monoclinic ordered ZnS₀.₅Te₀.₅ (space group Cm, monoclinic) / r2SCAN+SOC / calculated widest gap near the Fermi level: 0.401 eV / calculated gap between filled and empty levels: 0.401 eV; vs observed: ZnS0.5Te0.5 (alloy): band gap = 2.36 eV
rhombohedral ordered AlP₀.₅As₀.₅ (space group R3, rhombohedral), Ge substitutional on P (site 1 of 2), 1/8 substitution / PBEsol+D3(BJ) / calculated widest gap near the Fermi level: 0.350 eV / calculated gap between filled and empty levels: 0.000 eV
trigonal ordered HfS₀.₅Se₁.₅ (space group P3m1, trigonal), neutral vacancy on the Se sublattice (site 2 of 3), 24-atom host supercell / hybrid DFT (HSE06) (remark: doubtful: the moment doesn't fit the electron count, so bands are partly filled on this k-mesh) / calculated widest gap near the Fermi level: 0.481 eV / calculated gap between filled and empty levels: 0.000 eV / net spin moment of the cell: 1.5 μB / largest spin moment on one atom: 0.205 μB; vs observed: undoped HfS0.5Se1.5 (alloy, P-3m1): band gap = 1.35 eV (300 K, optical absorption edge)
InAl2As2Sb (space group P3m1), Zn substituting for In (next to 1 As and 3 Sb), 1 in 8 / r2SCAN0 / calculated widest gap near the Fermi level: 0.324 eV / calculated gap between filled and empty levels: 0.000 eV
Zn3Se2Te (space group P3m1), neutral Cu interstitial, 24-atom cell / hybrid DFT (HSE06) / calculated widest gap near the Fermi level: 1.349 eV / calculated gap between filled and empty levels: 0.000 eV
CsCaN3O6 (space group R3), Rb substituting for Cs, 1 in 4 / HISS+SOC / calculated widest gap near the Fermi level: 5.751 eV / calculated gap between filled and empty levels: 5.751 eV
monoclinic KVS₂O₈ (space group C2/m, monoclinic), neutral vacancy on the O sublattice (site 3 of 3), 36-atom host supercell / HSE03 (remark: doubtful) / calculated widest gap near the Fermi level: 2.626 eV
chalcopyrite silver aluminium diselenide, Sc substitutional on Al, 1/10 substitution / hybrid DFT (HSE06) / calculated widest gap near the Fermi level: 2.396 eV / calculated gap between filled and empty levels: 2.396 eV; vs observed: undoped AgAlSe2 (I-42d): band gap = 2.55 eV
monoclinic MgCd₃Hg₂Te₆ (space group C2, monoclinic) / DFT (r2SCAN) / calculated widest gap near the Fermi level: 0.882 eV / calculated gap between filled and empty levels: 0.882 eV
monoclinic In₃P₂As (space group C2, monoclinic), neutral P on the In site (site 1 of 3), 36-atom host supercell / r2SCAN+D4 / calculated widest gap near the Fermi level: 0.423 eV / calculated gap between filled and empty levels: 0.423 eV
Li4MoO5 (space group P-1), Br substituting for O (site 2 of 5), 1 in 20 / DD-PBE0 (remark: doubtful) / calculated widest gap near the Fermi level: 3.010 eV
rhombohedral Li₂TaBiO₆ (space group R3, rhombohedral), Hf substitutional on Ta, 1/7 substitution / hybrid DFT (HSE06) (remark: doubtful: the cell isn't fully relaxed) / calculated widest gap near the Fermi level: 3.015 eV / calculated gap between filled and empty levels: 0.000 eV / net spin moment of the cell: 1 μB / largest spin moment on one atom: 0.187 μB
monoclinic ordered In₀.₅Al₀.₅P (space group Cm, monoclinic) / GW (G0W0@PBEsol) / calculated widest gap near the Fermi level: 1.945 eV / calculated gap between filled and empty levels: 1.945 eV; vs observed: In0.5Al0.5P (zincblende random alloy, F-43m): smallest direct gap = 2.6 eV (film, low-temperature optical absorption)
Y6ZnGeN8 (space group P-42m), neutral Zn-on-Y antisite (site 3 of 3), 32-atom cell / hybrid DFT (HSE06) / calculated widest gap near the Fermi level: 0.753 eV / calculated gap between filled and empty levels: 0.000 eV / net spin moment of the cell: 1 μB / largest spin moment on one atom: 0.232 μB
In5GaAs4Sb2 (space group Pmm2), Al substituting for In (site 1 of 5), 1 in 10 / hybrid DFT (HSE06) / calculated widest gap near the Fermi level: 0.285 eV / calculated gap between filled and empty levels: 0.285 eV
sinoite (disilicon dinitride oxide), Cu substitutional on Si, 1/16 substitution / MS1 / calculated widest gap near the Fermi level: 4.410 eV / calculated gap between filled and empty levels: 0.585 eV
monoclinic Pb₃Cd₃S₄Se₂ (space group Cm, monoclinic) / hybrid DFT (HSE06) / calculated widest gap near the Fermi level: 1.740 eV / calculated gap between filled and empty levels: 1.740 eV
triclinic Ga₂Al₉InP₆Sb₆ (space group P1, triclinic), middle impurity pair / hybrid DFT (HSE06) / calculated widest gap near the Fermi level: 1.103 eV / calculated gap between filled and empty levels: 1.103 eV
cubic SrTiO3 (space group Pm-3m), Gd substituting for Sr, 1 in 8 / DFT-PBEsol (remark: doubtful: the cell's symmetry or starting geometry may have kept it from a lower structure) / calculated widest gap near the Fermi level: 2.015 eV; vs observed: undoped SrTiO3 (perovskite, Pm-3m): band gap = 3.25 eV (indirect)
tetragonal Mg₂ZnO₃ (space group P4₂/mmc, tetragonal), Cd substitutional on Zn, 1/8 substitution / OFR2 / calculated widest gap near the Fermi level: 1.911 eV / calculated gap between filled and empty levels: 1.911 eV
orthorhombic GeGa₂O₄ (space group Ama2, orthorhombic), N substitutional on O (site 1 of 3), 1/24 substitution / r2SCAN0 (remark: doubtful) / calculated widest gap near the Fermi level: 3.397 eV
rhombohedral Ca₂HgI₄ (space group R3̄m, rhombohedral), Ag substitutional on Hg, 1/4 substitution / hybrid DFT (HSE06) / calculated widest gap near the Fermi level: 1.926 eV / calculated gap between filled and empty levels: 0.000 eV
rhombohedral ordered Mg₀.₂₅Hg₀.₂₅Zn₀.₅Te (space group R3m, rhombohedral) / DFT-PBEsol / calculated widest gap near the Fermi level: 0.496 eV / calculated gap between filled and empty levels: 0.496 eV
antiperovskite Sr3SnO (space group Pm-3m), S substituting for O, 1 in 7 / HISS+SOC / calculated widest gap near the Fermi level: 0.203 eV / calculated gap between filled and empty levels: 0.203 eV